{"formula": "Pt₃Ga₃BC", "sg": "Amm2, #38", "xc": "PET-OMat-S (machine-learned potential)", "volume [Å³ per atom]": 15.6}
{"formula": "Ge5Si3", "sg": "P3m1", "case": "-2.4% uniaxial strain along [11-20]", "xc": "Tersoff (force field)", "volume [Å³ per atom]": 21.3}
{"formula": "BaCr₂Sb₂O₇", "sg": "C2, #5", "xc": "PBE+U", "volume [Å³ per atom]": 18.9}
{"formula": "ordered In₀.₅Ga₀.₅N", "sg": "P4̄m2, #115", "xc": "DFT-PBE", "volume [Å³ per atom]": 13.8}
{"formula": "B2 RuSi", "case": "-2% [110] uniaxial strain", "xc": "PET-MAD-S 1.6 (machine-learned potential)", "volume [Å³ per atom]": 12.3}
{"formula": "K₆ZnTe₄", "sg": "P6₃mc, #186", "case": "-2% equibiaxial strain in (0001)", "xc": "DFT-PBE", "volume [Å³ per atom]": 39.5}
{"formula": "AlBNAs", "sg": "P3m1", "case": "at 5 GPa", "xc": "PET-OMat-S (machine-learned potential)", "volume [Å³ per atom]": 12.3}
{"formula": "TaNb₂C₃", "sg": "I4/mmm, #139", "xc": "PET-MAD-S 1.6 (machine-learned potential)", "volume [Å³ per atom]": 11.3}
{"formula": "ordered Cs₀.₇₅Rb₀.₂₅Cl", "sg": "Cmmm, #65", "xc": "PET-OMat-S (machine-learned potential)", "volume [Å³ per atom]": 36.0}
{"formula": "ordered Zr₀.₅Ti₀.₅N", "sg": "P3m1, #156", "xc": "DFT-PBEsol", "volume [Å³ per atom]": 10.6}
{"formula": "ScInN2", "sg": "R-3m", "case": "at 8 GPa", "xc": "DFT-PBE", "volume [Å³ per atom]": 11.8}
{"formula": "RuPtNiSi₆", "sg": "P3m1, #156", "xc": "MACE-MPA-0 (machine-learned potential)", "volume [Å³ per atom]": 15.1}
{"formula": "W₂MoVS₈", "sg": "Pmm2, #25", "case": "-2% equibiaxial strain in (010)", "xc": "PBE+D3(BJ)", "volume [Å³ per atom]": 16.5}
{"formula": "Cd₆S₃Se₂Te", "sg": "P4/mmm, #123", "case": "at a pressure of 2 GPa", "xc": "DFT-PBE", "volume [Å³ per atom]": 22.5}
{"formula": "CoCuAl₄", "sg": "P4/mmm, #123", "xc": "MACE-MPA-0 (machine-learned potential)", "volume [Å³ per atom]": 15.5}
{"formula": "MgAgAs-type HfNiSn", "case": "-1.5% [111] uniaxial strain", "xc": "PET-MAD-S 1.6 (machine-learned potential)", "volume [Å³ per atom]": 18.5, "measured": "unstrained HfNiSn (F-43m): volume = 18.77 Å³/atom (diffraction)"}
{"formula": "ordered Si₀.₅Ge₀.₅", "sg": "C2/m, #12", "xc": "DFT (LDA)", "volume [Å³ per atom]": 20.9}
{"formula": "ordered Sn₀.₁₂₅Ge₀.₈₇₅", "sg": "P3m1, #156", "xc": "RPBE", "volume [Å³ per atom]": 26.1}
{"formula": "fergusonite LuTaO₄", "sg": "C2/c, #15", "xc": "DFT-r2SCAN", "volume [Å³ per atom]": 11.9, "measured": "LuTaO4 (P2/c): volume = 11.92 Å³/atom (diffraction)"}
{"formula": "HfTaPd2Si4", "sg": "Pm", "case": "+2% biaxial strain in the (100) plane", "xc": "DFT-r2SCAN", "volume [Å³ per atom]": 16.2}
{"formula": "InGa₃Al₂N₆", "sg": "Cm, #8", "case": "-1% equibiaxial strain in (001)", "xc": "PET-OMat-S+D3(BJ) (machine-learned potential)", "volume [Å³ per atom]": 11.6}
{"formula": "PtFe", "sg": "Pm3̄m, #221", "case": "at a pressure of 7.5 GPa", "xc": "MACE-MPA-0 (machine-learned potential)", "volume [Å³ per atom]": 14.0, "measured": "PtFe (P4/mmm) at ambient pressure: volume = 13.70 Å³/atom (diffraction)"}
{"formula": "PbHfO₃", "sg": "I4/m, #87", "xc": "DFT-r2SCAN", "volume [Å³ per atom]": 16.8, "measured": "PbHfO3 (Pbam): volume = 13.97 Å³/atom (diffraction)"}
{"formula": "HfMoSe₄", "sg": "P6̄m2, #187", "case": "at a pressure of 6 GPa", "xc": "rev-vdW-DF2", "volume [Å³ per atom]": 20.3}